Calculated properties

At the r²SCAN+rVV10 level, orthorhombic Na$_3$PO$_4$ (tribasic sodium phosphate) [Pmn2$_1$, no. 31] shows an E$_f$ of -2.38 eV per atom. Experimentally, Na3PO4 (tetragonal, P-421c) has a formation enthalpy of -1917 kJ/mol (298 K).
According to r²SCAN+rVV10, Zn3Al2S6 [R3] has an E$_f$ of -1.09 eV per atom.
At the Boltzmann equation in r²SCAN level, Sr2TmTaO6 [No. 14] shows a wave-like tunneling fraction of the lattice thermal conductivity at 300 K from the Boltzmann transport equation with r2SCAN of 14.43 %, a κ$_{ph}$ anisotropy ratio (max/min, 300 K, r2SCAN-BTE) of 1.06, a lowest directional κ$_L$ at 300 K (r2SCAN, phonon BTE) of 3.36 W m⁻¹ K⁻¹, a mean relative spectral width of the phonon modes at 300 K from Boltzmann transport theory at the r²SCAN level of 2.93 % and an average lattice thermal conductivity at 300 K (r2SCAN) of 3.43 W m⁻¹ K⁻¹.
At the r2SCAN level, a (10$\bar{1}$2)-oriented NiAs-type scandium monotelluride surface shows a specific surface energy of 0.72 J/m².
At the r2SCAN level, monoclinic YSr$_5$O$_6$ [C2/m, no. 12] shows an electrical resistivity due to phonon scattering at 300 K in the direction of highest conductivity (r²SCAN plus any spin-orbit coupling correction) of 26.34 μΩ cm.
At the r²SCAN+U level, NdFeO3 [Pnma] (remark: 4f moments left out) shows a magnetic moment of 0.00 Bohr magnetons per atom.
At the r2SCAN level, Ba4ZrN4 [P-1] shows a κ$_{lat}$ along the a axis at 300 K from the phonon Boltzmann equation in r2SCAN of 1.11 W m⁻¹ K⁻¹, a κ$_{lat}$,b (300 K, BTE, r2SCAN) of 0.95 W m⁻¹ K⁻¹, a c-axis κ$_{lat}$ at 300 K from first-principles Boltzmann transport (r²SCAN) of 1.05 W m⁻¹ K⁻¹, a Λ$_{50}$ at 300 K (phonon BTE, r2SCAN) of 6.9 nm, an isotropic average of the lattice thermal conductivity tensor at 300 K without isotopic disorder (phonon Boltzmann equation, r2SCAN meta-GGA) of 1.05 W m⁻¹ K⁻¹ and a 4ph scattering rate Γ$_{4ph}$ normalised by the total rate for heat-carrying modes at 300 K (BTE with r2SCAN force constants) of 20.5 %.
According to Boltzmann equation in r²SCAN+U, tetragonal NbMnMg$_{30}$O$_{32}$ [P4/mmm, no. 123] has a mean phonon Γ/ω (r2SCAN+U, 300 K) of 0.9 %.
According to r²SCAN+rVV10, rhombohedral GeS$_2$ (germanium(IV) sulfide) [R$\bar{3}$m, no. 166] has a calculated energy gap of 0.90 eV. When GeS2 (phase not stated) is measured, the band gap is 3.4 eV.
At the PBEsol level, alpha-IrV shows a V/N of 13.4 Å³ per atom. Experiment gives IrV (Cmmm) a volume of 13.67 Å³/atom (diffraction).
According to r2SCAN, monoclinic Al$_3$Ag$_7$ [C2/m, no. 12] has a theoretical density of 8.40 g/cm³, a ΔE vs. competing phases of 29 meV atom⁻¹, a cohesion energy of 3.12 eV per atom and a DOS(E$_F$) of 0.258 per eV per atom.
At the r2SCAN level, a (10$\bar{1}$0)-oriented hexagonal Cu$_{17}$Sc$_2$ surface [P6$_3$/mmc, no. 194] shows a specific surface energy of 1.55 J/m².
At the HSE06 level, trigonal Cu$_2$BaGeS$_4$ [P3$_1$21, no. 152] shows a lattice thermal conductivity (LTC) along the highest-LTC direction, HSE06-BTE, 300 K of 1.59 W m⁻¹ K⁻¹.
At the r²SCAN+rVV10 level, the (21-30) surface of RbSnP [P63mc] shows an ionization energy of 2.87 eV.
At the HSE06 level, orthorhombic V$_2$Te$_2$O$_9$ [Fdd2, no. 43] shows a V/N of 13.7 Å³ per atom. In experiments on it, the volume is 13.21 Å³/atom (diffraction).
At the r2SCAN level, rhombohedral ordered AgI$_{0.8}$Cl$_{0.2}$ [R3m, no. 160] shows a V/N of 33.7 Å³ per atom.
At the linear response in r²SCAN level, tetragonal BeHo$_5$S$_4$ [I4/m, no. 87] shows a λ$_e$-ph of 0.23.
According to r²SCAN+U, monoclinic VTi$_2$O$_5$ [C2/c, no. 15] has a Debye-averaged speed of sound of 4.92 km s⁻¹, a maximum speed of sound in any direction of 8.82 km s⁻¹, a minimum sound velocity over all directions of 3.90 km s⁻¹, a characteristic acoustic impedance of the polycrystalline material of 36.5 MRayl and a κ$_{min}$ (Cahill, 300 K) of 1.44 W m⁻¹ K⁻¹.
According to Boltzmann equation in r²SCAN, zinc blende ZnTe has a wave-like tunneling fraction of the lattice thermal conductivity at 300 K from the Boltzmann transport equation with r2SCAN of 0.65 %, a κ$_{ph}$ anisotropy ratio (max/min, 300 K, r2SCAN-BTE) of 1.00, a lowest directional κ$_L$ at 300 K (r2SCAN, phonon BTE) of 18.97 W m⁻¹ K⁻¹, a mean relative phonon linewidth at 300 K (r2SCAN) of 1.0 % and a directionally averaged lattice thermal conductivity κ$_L$ at 300 K from the r2SCAN phonon BTE of 18.97 W m⁻¹ K⁻¹. As measured, it has a thermal conductivity of 18 W/(m K) (300 K).
According to HSE06, rock salt barium monoxide [Fm$\bar{3}$m, no. 225] has a calculated energy gap of 3.30 eV. In experiments on BaO (Fm-3m), the band gap is 3.98 eV (NaCl structure, 2 K, direct, at X).
At the HSE06 level, SrBi2Te4 [R-3m] shows a calculated minimum direct band gap of 1.12 eV and a calculated band gap including spin-orbit coupling of 0.08 eV.
At the HSE06 level, trigonal Ba$_3$Si$_6$O$_{12}$N$_2$ [P$\bar{3}$, no. 147] shows a magnetic moment of 0.00 Bohr magnetons per atom.
According to HSE06 with independent particles, at 589 nm, orthorhombic Ta$_2$O$_5$ (tantala) [Pmmn, no. 59] (wavelength: 589) has a n at 589 nm (HSE06, for ħω < direct E$_g$) of 2.08 and a HSE06 birefringence at 589 nm (if below the direct band gap) of 0.270.
At the r²SCAN, with independent particles level, orthorhombic V$_{12}$Ge$_3$Sb [Pmmm, no. 47] shows an optical constant k of the film at 193 nm of 2.08, a n (film, λ = 193 nm) of 1.89 and an absorber thickness for OD = 3 at λ = 193 nm of 51 nm.
At the r2SCAN level, tetragonal MgAs$_4$ [P4$_1$2$_1$2, no. 92] shows an E$_f$ of -0.31 eV per atom. When it is measured, the formation enthalpy is -126 kJ/mol (298 K).
According to r2SCAN, hexagonal Ti$_5$Si$_3$N [P6$_3$/mcm, no. 193] has a width of the hyperbolic energy window of 0.00 eV, a metric chroma (C*) of 2, a perceptual lightness L* of 76, a CIELAB red–green component of 1, a b* (yellowness/blueness) of 1 and a smallest principal plasma frequency ħω_p of 2.32 eV.
According to r2SCAN, LiNbO3-type magnesium metagermanate has an E$_f$ of -2.27 eV per atom. In the lab, MgGeO3 (phase not stated) shows a formation enthalpy of -1208.3 kJ/mol (298 K).
At the r2SCAN level, the (0001) surface of Ni2Ge [P63/mmc] (no spin) shows a specific surface energy of 1.47 J/m².
According to PBEsol, Sc3Co4P4 [Immm] has a B$_0$ of 187 GPa.
According to r²SCAN, for the best-conducting or the mean polarisation, cubic RhSrP [P2$_1$3, no. 198] (wavelength: 633, thickness: 10) (remark: above a zero of ε1 at 0.32 eV that is too damped to count) has a lowest plasmon resonance energy (max-conductivity or avg. polarization) of 13.93 eV.
According to r²SCANh, rhombohedral BiNa$_7$O$_6$ [R3, no. 146] has a low-frequency dielectric constant of 8.4.
According to r²SCAN+rVV10, a (0001)-oriented trigonal Al$_2$CS surface [P$\bar{3}$m1, no. 164] has an ionization energy of 5.85 eV.